- ordered Cd0.5Zn0.5Se (P-4m2), (001) biaxial strain, ε = +1%: HSE06@PBE calculated Eg^dir 1.652 eV; vs experiment: unstrained Cd0.5Zn0.5Se (alloy, F-43m): band gap = 2.1 eV (experimental value quoted from Adachi's 2009 compilation)
- alpha-cristobalite SiO2 (P4_32_12), +2% strain applied along the [110] axis: DFT-PBE calculated band gap Eg 5.41 eV; vs experiment: unstrained SiO2 (phase not stated): band gap = 9.0 eV (indirect)
- orthorhombic NiSi (Pnma): DFT (LDA) volume per atom 11.6 Å³ per atom; vs experiment: volume = 12.10 Å³/atom (diffraction)
- Be1 Hg2 Se1 Te2 (I-4m2): DFT-PBEsol calculated band gap Eg 0.00 eV
- Nb2CO2, sheet, +1% biaxial strain in its plane: DFT-PBE N(E) within ~0.2 eV of EF 0.204 states/eV per atom, E_strain 3.841 meV atom⁻¹, mean in-plane stress (σxx + σyy)/2 (negative in compression) 3.584 N/m
- GaAl3N4 (P-4m2): HSE06@PBE calculated Eg^dir 4.644 eV; vs experiment: Al0.75Ga0.25N (alloy, wurtzite, P63mc): band gap = 5.25 eV (film, 300 K, deep-UV photoluminescence)
- ordered Sn0.125Ge0.875S0.125Se0.875 (Pm), +1.5% strain applied along the [001] axis: DFT-r2SCAN (remark: doubtful) electron effective mass 0.32 m_0
- MgZnHf2O6 (R3): DFT-PBEsol (remark: doubtful) harmonic mean of the directional hole effective masses 2.117 m_0
- Sc2GaAlN4 (P3m1), +1.6% biaxial strain in the (0001) plane: CHGNet 0.3.0 (machine-learned potential) E_strain 3.940 meV atom⁻¹, average in-plane stress (tensile positive) 2.867 GPa
- ordered GaAs0.75Sb0.25 (Cm): DFT-PBEsol smallest first-neighbour distance of arsenic 2.430 Å, longest center-to-vertex distance in the As coordination polyhedron 2.493 Å
- ordered GaP0.2As0.4Sb0.4 (Cm): PBEsol0 calculated band gap Eg 1.28 eV
- bcc Co: CHGNet 0.3.0 (machine-learned potential) volume per atom 11.0 Å³ per atom; vs experiment: Co (Fm-3m): volume = 11.17 Å³/atom (diffraction)
- C1 Si7 (P3m1), under an applied pressure of 3 GPa: GFN1-xTB (tight binding) volume per atom 18.7 Å³ per atom
- Mg3Zn5O8 (Amm2): vdW-DF2 calculated Eg^dir 1.759 eV
- GaAlAsSb (Pm): PET-OMat-S (machine-learned potential) volume per atom 26.8 Å³ per atom
- Ge1 Hf1 Nb1 Si1 (Pmmm): DFT-PBE N(E) within ~0.2 eV of EF 0.531 states/eV per atom
- MnCo3 (Pm-3m): PET-OMat-S (machine-learned potential) bulk modulus B 109 GPa
- cubic Laves phase ZrNi2, under an applied pressure of 6 GPa: DFT (LDA) N(E) within ~0.2 eV of EF 1.032 states/eV per atom
- ordered SnS0.5Se0.5 (Pmn2_1): DFT (LDA) calculated Eg^dir 0.912 eV
- As3 B3 Ga1 Sb1 (R3m), Cm ordering, 50% unlike pairs: DFT-PBE (remark: doubtful: it includes the strain energy of another functional's geometry) total energy with respect to the R3m-ordered phase -0.018 meV atom⁻¹
- ordered SnS1.75Se0.25 (R3m), (0001) biaxial strain, ε = +3.6%: DFT-PBEsol calculated band gap Eg 0.69 eV
- Mo1 Si6 W2 (C222), -1% strain applied along the [001] axis: MACE-MPA-0 (machine-learned potential) E_strain 1.718 meV atom⁻¹, uniaxial stress σ (positive in tension) -4.149 GPa
- Cu2 Ga1 O4 Sc1 (P-3m1): DFT-PBEsol isotropic shear modulus μ (Hill approximation) 50.18 GPa, aggregate Young's modulus Y (VRH) 135.8 GPa, C11 215.7 GPa, C12 80.69 GPa, C13 109.0 GPa
- Se1 Sn1 Te1 (Cm): DFT-PBE calculated band gap Eg 0.00 eV
- ordered Si1.5Sn0.25Ge0.25C (P1): PET-OMat-S (machine-learned potential) isotropic shear modulus μ (Hill approximation) 82.69 GPa, aggregate Young's modulus Y (VRH) 205.5 GPa, Poisson's ratio from the Hill-averaged bulk and shear moduli 0.243, polycrystalline P-wave velocity 7.732 km/s, aggregate shear-wave velocity VS 4.508 km/s, θD^el 619.6 K
- ordered BiTe0.25Se0.75 (R-3m): PET-MAD-S 1.6 (machine-learned potential) volume per atom 29.4 Å³ per atom
- Mo1 S8 Ta2 Ti1 (Pmm2): DFT (LDA) N(E) within ~0.4 eV of EF 0.621 states/eV per atom
- TaTiN2 (Imm2): SCAN N(E) within ~0.2 eV of EF 0.645 states/eV per atom, avg. Fermi velocity vF 2.540 10⁵ m/s
- Mg3 O7 Zn4 (Imm2): MACE-MPA-0+D3(BJ) (machine-learned potential) isotropic shear modulus μ (Hill approximation) 42.39 GPa, aggregate Young's modulus Y (VRH) 114.9 GPa, Poisson's ratio from the Hill-averaged bulk and shear moduli 0.355, polycrystalline P-wave velocity 6.546 km/s, aggregate shear-wave velocity VS 3.102 km/s, θD^el 453.6 K
- Mg1 O2 Sn1 (Imma), under an applied pressure of 8 GPa: PBE+D3(BJ) volume per atom 14.1 Å³ per atom
- Zn3Bi2S2Cl8 (C2/m): HSE06@PBE calculated band gap Eg 3.70 eV
- K6 Ni1 O14 V6 (R-3): PBE+U magnetization M 0.44 Bohr magnetons per atom